Crystal & Space group & Case & measured & Method & Result \\
\hline
CdZn3S3Te & Cm & - & - & HSE06@PBE & calculated band gap 1.01 eV \\
ordered Sn0.25Ge0.75 & No. 186 & neutral missing tin atom, 32-atom cell & - & revPBE & density of states within about 0.4 eV of the Fermi level 0.220 states/eV per atom \\
3R-WS2 & R3m & sheet, 3 layers & - & rev-vdW-DF2 & mean electron effective mass 0.66 electron masses \\
α-GeSe & No. 62 & 2D form, 2 layers & GeSe (Pnma): electron affinity 4.27 eV (ionisation energy less the band gap) & HSE06 & electron affinity 3.35 eV \\
Ti3HfCN & No. 38 & neutral carbon-on-nitrogen antisite defect, 24-atom cell & - & PBEsol & mean outward shift of the defect site's first shell of neighbours 0.023 Å; largest shift of a host atom 0.033 Å \\
(001) rocksalt PbSe surface & - & 6.2 Å film & bulk PbSe (Fm-3m): band gap 0.28 eV (300 K) & optB88-vdW & calculated band gap 1.39 eV \\
Hf2CN & No. 123 & - & - & PBE & density 13.14 g/cm³; mean distance to the nearest neighbour 2.293 Å; mean distance from N to its 6 nearest neighbours 2.295 Å; mean distance from C to its 6 nearest neighbours 2.295 Å \\
indium nitride InN & - & (11-20) slab, 5.3 Å film & InN (P63mc): electron affinity 5.8 eV (approximate value) & PBEsol & electron affinity 4.87 eV \\